DFT results

Within DFT (PBE), AuPt in R3̄m is found to have a C13 of 145.6 GPa, a C33 of 256.6 GPa, a C44 of 27.58 GPa, a VRH Poisson's ratio of 0.390, a longitudinal acoustic velocity (polycrystalline average) of 3.589 km s⁻¹ and a transverse elastic wave velocity in the polycrystal of 1.525 km s⁻¹. Within DFT (PBEsol), GeO₈SiSn₂ in C2/m is found to have an E_form of -1.92 eV atom⁻¹. Within DFT (PBE), orthorhombic tungsten hemicarbide is found to have a density of states within about 0.4 eV of the Fermi energy of 0.477 states/eV per atom. Within PBE+D3(BJ), ZnSn5O6 in Cm is found to have an electron effective mass m* of 0.31 m_0. hcp Ni in P63/mmc was studied in DFT (LDA), where its average volume per atom equals 10.1 Å3/atom. Experiment gives Ni (Fm-3m) a volume of 10.94 Å³/atom (diffraction). w-boron nitride in P6₃mc (uniaxial [112̄0] strain of -3%) was studied in PBE+D3(BJ), where its one-third of the trace of the high-frequency dielectric tensor equals 4.594. When unstrained BN (zincblende, F-43m) is measured, the electronic permittivity is 4.5. GePdPt₃Si₃ in Pm (+1.6% (001) biaxial strain) was studied in PET-MAD-S 1.6 (machine-learned potential), where its strain-induced change in total energy equals 5.322 meV per atom and its average in-plane stress (tensile positive) equals 3.429 GPa. Within DFT (LDA), B2 ruthenium monoaluminide is found to have a density of states within about 0.2 eV of the Fermi energy of 0.765 states/eV per atom and a Fermi velocity averaged over the Fermi surface of 5.735 10⁵ m/s. cubic lanthanum aluminium oxide (+2.4% (111) biaxial strain) was studied in DFT (PBEsol), where its strain-induced change in total energy equals 16.74 meV per atom and its average in-plane stress (tensile positive) equals 10.31 GPa. A two-dimensional structure of molybdenum(IV) selenide was studied in DFT (PBEsol), where its average nearest-neighbor distance equals 2.517 Å, its thickness d from the bottommost to the topmost atom equals 3.330 Å, its a-axis lattice constant equals 3.270 Å and its ⟨d_NN⟩ (Se site, 3-fold coordination) equals 2.517 Å. Within DFT (PBEsol), In2AlAs3 in Cc (-2% biaxial strain in the (010) plane) is found to have an electron effective mass m* of 0.03 m_0. Within DFT (PBE), C₂CrTi in R3̄m (remark: doubtful: it includes the strain energy of another functional's geometry) is found to have an E_form of -0.39 eV atom⁻¹. matlockite-type BaClF in P4/nmm (1.5 GPa) was studied in DFT (r2SCAN), where its dilatation ΔV/V equals -2.901 %. Ti2PdNiSi4 in Pm was studied in DFT (PBEsol) (remark: without LO-TO splitting), where its ω_max(Γ) equals 463 cm⁻¹. Within RPBE, HfCrN2 in P-6m2 is found to have an E_form of -0.65 eV atom⁻¹. lead zirconate titanate 50/50 in Pmm2 (-0.5% (100) biaxial strain) was studied in MACE-MPA-0 (machine-learned potential) (remark: doubtful: it relaxed to a cell whose proportions differ from the given one's by over 8%), where its strain-induced change in total energy equals 0.264 meV per atom and its average in-plane stress (tensile positive) equals -0.582 GPa. cubic perovskite PbSnO3 in Pm-3m (at 9 GPa) was studied in DFT (PBE), where its average volume per atom equals 13.5 Å3/atom. Measurements on PbSnO3 (Fd-3m) at ambient pressure find a volume of 15.39 Å³/atom (diffraction). NbWS2Te2 in P-6m2 (+1.5% shear strain between [11-20] and [0001]) was studied in LAK, where its density of states within about 0.2 eV of the Fermi energy equals 0.784 states/eV per atom. Within PBE0, Ge₉Si in R3m (-1.5% (0001) biaxial strain) (remark: doubtful: the k-mesh, or the interpolation on it, may be too coarse) is found to have a theoretical VBM–CBM gap of 1.49 eV. Within DFT (PBE), As₃Ga₅P₂ in R3m (-3% (0001) biaxial strain) is found to have an average volume per atom of 21.7 Å3/atom. Within WC, hexagonal molybdenum monophosphide (-2% (0001) biaxial strain) is found to have a density of states within about 0.2 eV of the Fermi energy of 0.355 states/eV per atom, a Fermi velocity averaged over the Fermi surface of 6.717 10⁵ m/s, a strain-induced change in total energy of 14.62 meV per atom and an average in-plane stress (tensile positive) of -8.241 GPa. GeO₄VZn in Pnma was studied in PBE+U, where its net spin moment equals 0.00 μB/atom. AlBNSb in Pmm2 (3 GPa) was studied in PBE+D3(BJ), where its distance from boron to the furthest atom in its first coordination sphere equals 1.513 Å and its dilatation ΔV/V equals -5.461 %. Within SCAN, MgZn3S4 in P3m1 (remark: doubtful: it includes the strain energy of another functional's geometry) is found to have an E_form of -1.14 eV atom⁻¹.